{"compound": "CoPd", "space_group": "P-6m2", "system": "on the lattice of CoCu", "method": "PW91", "average DOS within approximately ±0.2 eV of the Fermi level [states/eV per atom]": 0.901, "Fermi velocity averaged over the Fermi surface [10⁵ m/s]": 4.018, "DOS spin polarization near E_F [%]": -62.99, "largest single-site spin moment (m_max) [μ_B]": 1.854, "experimental value": "unstrained CoPd (phase not stated): ordered moment = 2 μB (for Co, neutron diffraction)"}
{"compound": "ordered Na0.5Li0.5Se", "space_group": "#194", "method": "HSE06@PBE", "calculated direct band gap [eV]": 1.356}
{"compound": "ordered Ta0.5Nb0.5C", "space_group": "#8", "method": "PET-MAD-S 1.6 (machine-learned potential)", "atomic volume [Å³/atom]": 11.2}
{"compound": "β-Sn3N4", "space_group": "P63/m", "method": "MACE-MPA-0+D3(BJ) (machine-learned potential)", "formation energy from the elements [eV/atom]": 0.15}
{"compound": "MnSbSe2I", "space_group": "C2/m", "system": "spins alternating (001) planes", "method": "PBEsol", "atomic volume [Å³/atom]": 25.5, "experimental value": "MnSbSe2I (C2/m): volume = 27.15 Å³/atom (153 K, diffraction)"}
{"compound": "ScInN2", "space_group": "P4/mmm", "method": "HSE06", "calculated energy band gap [eV]": 1.65}
{"compound": "palladium nickel germanide PdNi3Ge4", "space_group": "#6", "system": "uniaxial [010] strain of +1%", "method": "SevenNet-0 (machine-learned potential)", "elastic strain energy [meV/atom]": 0.119, "axial stress under uniaxial loading (tensile positive) [GPa]": 0.285}
{"compound": "SnSi4CGe4", "space_group": "#8", "system": "under biaxial strain of +0.8% in the (001) plane", "method": "r2SCAN", "longest Sn–neighbour distance in the first coordination sphere [angstrom]": 2.250, "perpendicular strain ε_⊥ along the (001) normal [%]": -0.467}
{"compound": "ScBiO2Se", "space_group": "#107", "method": "MACE-MPA-0+D3(BJ) (machine-learned potential)", "formation energy from the elements [eV/atom]": -2.10}
{"compound": "VCoSi", "space_group": "F-43m", "system": "-1% biaxial strain in the (001) plane", "method": "PBE", "harmonic average of the effective mass of holes over crystal directions [m_e]": 0.682, "elastic strain energy [meV/atom]": 2.943, "⟨σ_∥⟩ (tension positive) [GPa]": -3.561}
{"compound": "Na4Au2SbAs", "space_group": "#38", "method": "PBE", "remark": "doubtful", "electron effective mass [m_e]": 0.13}
{"compound": "Ge3P4", "space_group": "P31c", "method": "PBEsol", "remark": "without LO-TO splitting", "maximum zone-center phonon frequency (no LO-TO splitting) [1/cm]": 389}
{"compound": "scandium indium aluminum nitride Sc2In2AlN5", "space_group": "#44", "method": "PBE", "longest In–neighbour distance in the first coordination sphere [angstrom]": 2.370}
{"compound": "ZnSiN2", "space_group": "#160", "method": "PBE", "remark": "without LO-TO splitting", "maximum zone-center phonon frequency (no LO-TO splitting) [1/cm]": 986}
{"compound": "Cu2GaAlO4", "space_group": "P-3m1", "method": "PBEsol0", "calculated energy band gap [eV]": 3.59, "experimental value": "CuAl0.5Ga0.5O2 (alloy, R-3m): band gap = 2.84 eV (optical absorption)"}
{"compound": "cubic CsPbF3", "system": "under biaxial strain of -0.75% in the (001) plane", "method": "HSE06@PBE", "calculated energy band gap [eV]": 3.54}
{"compound": "orthorhombic BaCl2", "space_group": "#62", "system": "under biaxial strain of +0.75% in the (100) plane", "method": "PBEsol", "atomic volume [Å³/atom]": 28.7, "experimental value": "unstrained BaCl2 (Pnma): volume = 29.24 Å³/atom (diffraction)"}
{"compound": "lead zirconium titanium oxide Pb2ZrTiO6", "space_group": "#25", "system": "under biaxial strain of +2.4% in the (001) plane", "method": "PBE", "atomic volume [Å³/atom]": 14.4}
{"compound": "ZrSSe", "space_group": "#156", "method": "PBE+D3(BJ)", "remark": "doubtful", "atomic volume [Å³/atom]": 23.1}
{"compound": "Zn2SeTe", "space_group": "P3m1", "method": "PBE", "K_0 [GPa]": 48}
{"compound": "WRe3O12", "space_group": "Pmm2", "method": "r2SCAN", "remark": "doubtful", "average DOS within approximately ±0.4 eV of the Fermi level [states/eV per atom]": 0.317}
{"compound": "TiO", "space_group": "P63/mmc", "method": "r2SCAN", "remark": "doubtful: it includes the strain energy of another functional's geometry", "formation energy from the elements [eV/atom]": -2.70, "experimental value": "TiO (phase not stated): formation enthalpy = -542.7 kJ/mol (298.15 K)"}
{"compound": "EuRh4B4", "space_group": "P42/nmc", "method": "PBE+U", "lattice parameter along the a axis [angstrom]": 5.373, "unit cell dimension c [angstrom]": 7.509}
{"compound": "thallium indium nitride TlInN2", "space_group": "#156", "method": "PBEsol", "wavenumber of the lowest-lying optical phonon at the Brillouin zone centre (negative if imaginary) [1/cm]": 42.78}